{"compound": "In₄Fe₃", "space_group": "C2/m", "system": "at 8 GPa", "method": "PBEsol", "theoretical band gap [eV]": 0.0}
{"compound": "GaB₂As₂Sb", "space_group": "Imm2", "method": "PET-OMat-S (machine-learned potential)", "formation energy [eV/atom]": 0.2}
{"compound": "Mg2Zn3SSe4", "space_group": "R3m", "system": "+3% biaxial strain in the (10-10) plane, other dimensions held", "method": "PET-MAD-S 1.6 (machine-learned potential)", "energy relative to the unstrained cell [meV/atom]": 16.82, "mean in-plane stress, positive in tension [GPa]": 3.581}
{"compound": "Zn₃CdSe₄", "space_group": "P-4m2", "method": "PET-OMat-S (machine-learned potential)", "shear modulus (Hill average) [GPa]": 23.76, "Young's modulus (Hill average) [GPa]": 61.96, "elastic constant C11 [GPa]": 89.64, "elastic constant C12 [GPa]": 24.68, "elastic constant C13 [GPa]": 42.92, "elastic constant C33 [GPa]": 74.06}
{"compound": "AuNa₃Te₂", "space_group": "I4₁32", "method": "SevenNet-0 (machine-learned potential)", "lowest optical phonon at the zone centre (negative if imaginary) [cm⁻¹]": 21.98}
{"compound": "MgZnS2", "space_group": "P-4m2", "system": "+1.5% biaxial strain in the (001) plane, other dimensions held", "method": "PBEsol", "remark": "without LO-TO splitting", "highest zone-center phonon [cm-1]": 334}
{"compound": "AsGaCl₆", "space_group": "R-3", "method": "SevenNet-0 (machine-learned potential)", "shear modulus (Hill average) [GPa]": 16.86, "Young's modulus (Hill average) [GPa]": 41.36, "elastic constant C11 [GPa]": 40.12, "elastic constant C12 [GPa]": 7.17, "elastic constant C13 [GPa]": 20.64, "elastic constant C33 [GPa]": 65.57}
{"compound": "chalcopyrite magnesium germanium arsenide", "method": "PBEsol", "onset of strong absorption (10 per μm) [eV]": 1.595, "reflectance at 589 nm [%]": 41.81, "refractive index at 589 nm": 3.843, "extinction coefficient at 589 nm": 1.722, "refractive index at 193 nm": 1.294, "extinction coefficient at 193 nm": 2.428}
{"compound": "CoCr₅", "space_group": "Cmmm", "method": "r2SCAN", "remark": "doubtful", "magnetic moment [μB/atom]": 0.5}
{"compound": "Rh5NiAl6", "space_group": "Cmmm", "method": "HSE06", "formation energy [eV/atom]": -1.2}
{"compound": "Ca2Al2Se5", "space_group": "P-3m1", "method": "rev-vdW-DF2", "hole mass (harmonic mean over directions) [m_e]": 0.544, "shear modulus (Hill average) [GPa]": 18.38, "Young's modulus (Hill average) [GPa]": 47.06, "elastic constant C11 [GPa]": 75.08, "elastic constant C12 [GPa]": 29.66}
{"compound": "FeCu₄Si₂S₇", "space_group": "C2", "method": "LDA", "remark": "not the ground state", "largest spin moment on one atom [μB]": 3.014}
{"compound": "Ag₂Ni₅Sb", "space_group": "I4/mmm", "method": "HSE06", "theoretical band gap [eV]": 0.0}
{"compound": "Rh₃CaGe₂", "space_group": "P6/mmm", "system": "-3% [0001] uniaxial strain", "method": "OFR2", "uniaxial stress, positive in tension [GPa]": -7.482}
{"compound": "Bi₂LuLa", "space_group": "P4/mmm", "method": "r2SCAN", "elastic constant C33 [GPa]": 131.7, "elastic constant C44 [GPa]": 22.67, "Poisson's ratio (Hill average)": 0.246, "longitudinal speed of sound in a polycrystal [km/s]": 3.301, "transverse speed of sound in a polycrystal [km/s]": 1.917, "elastic Debye temperature [K]": 196.3}
{"compound": "anti-ReO3 copper nitride", "system": "-0.8% (110) biaxial strain", "experiment": "Cu3N (Pm-3m): smallest direct gap = 2.21 eV (film, deposited in pure N2 at 3.5 Pa, Tauc plot)", "method": "HSE06", "theoretical smallest direct gap [eV]": 1.590}
{"compound": "Ag4SiGeS6", "space_group": "P1", "system": "+2% uniaxial strain along [100]", "method": "PBEsol", "electron effective mass [m_e]": 0.14}
{"compound": "FrCrTe2", "space_group": "R-3m", "method": "HSE06", "formation energy [eV/atom]": -0.7}
{"compound": "lanthanum ferrite", "space_group": "Imma", "experiment": "LaFeO3 (Pnma): ordered moment = 4.6 μB (for Fe)", "method": "PBEsol", "largest spin moment on one atom [μB]": 3.599}
{"compound": "NbZrCN", "space_group": "Pmma", "system": "+1% equibiaxial strain in (001), other strain components zero", "method": "r2SCAN", "density of states within about 0.2 eV of the Fermi level [states/eV per atom]": 0.230, "energy relative to the unstrained cell [meV/atom]": 4.881, "mean in-plane stress, positive in tension [GPa]": 6.800}
{"compound": "GaInNb₆", "space_group": "Pm-3", "system": "+2.4% [111] uniaxial strain", "method": "HSE03", "remark": "doubtful: the cells may differ in a second way, such as a distortion that only some of them made, so their differences needn't come from the stated change", "density of states within about 0.2 eV of the Fermi level [states/eV per atom]": 1.034}
{"compound": "CSe2", "space_group": "Cmce", "method": "rev-vdW-DF2", "volume [Å³/atom]": 28}
{"compound": "Ga₃RhCa₄", "space_group": "Pmm2", "method": "MVS", "density of states within about 0.2 eV of the Fermi level [states/eV per atom]": 0.524}
{"compound": "Sn4Se3Te5", "system": "sheet", "method": "r2SCAN", "mean distance to the nearest neighbour [Å]": 2.826, "height between the outermost atoms [Å]": 3.655, "lattice constant a [Å]": 4.017, "lattice constant b [Å]": 13.92, "mean distance from the Sn site to its 6 nearest neighbours [Å]": 2.868}
{"compound": "Mo₃Nb₂", "space_group": "C2/m", "method": "rev-vdW-DF2", "volume [Å³/atom]": 16}
{"compound": "Hg8SeTe7", "space_group": "Fmm2", "method": "Stillinger-Weber (force field)", "bulk modulus [GPa]": 43}
{"compound": "RbBaP", "space_group": "F-43m", "system": "on the lattice of KBaP", "method": "LDA", "theoretical smallest direct gap [eV]": 1.036}
{"compound": "stibnite antimony trisulfide", "space_group": "Pnma", "system": "+1.5% strain along [001], no Poisson relaxation", "experiment": "unstrained Sb2S3 (Pnma): smallest direct gap = 1.72 eV (single crystal, direct, optical absorption)", "method": "HSE06+D3(BJ)", "theoretical smallest direct gap [eV]": 1.994}
{"compound": "lead metastannate", "space_group": "R-3", "experiment": "PbSnO3 (Fd-3m): band gap = 2.8 eV (powder, UV-vis diffuse reflectance)", "method": "AK13", "theoretical smallest direct gap [eV]": 4.338}
{"compound": "In₄Ga₂AsSb₅", "space_group": "Pmm2", "method": "PBEsol", "volume [Å³/atom]": 31}
{"compound": "C8H8Br4", "space_group": "P21/c", "system": "at 1.5 GPa", "method": "r2SCAN+D3(BJ)", "remark": "doubtful", "electron effective mass [m_e]": 2.16}
{"compound": "KNaSr2Cl6", "space_group": "R3", "system": "+1.5% uniaxial strain along [11-20]", "method": "PBEsol+D3(BJ)", "remark": "doubtful", "hole mass (harmonic mean over directions) [m_e]": 1.696}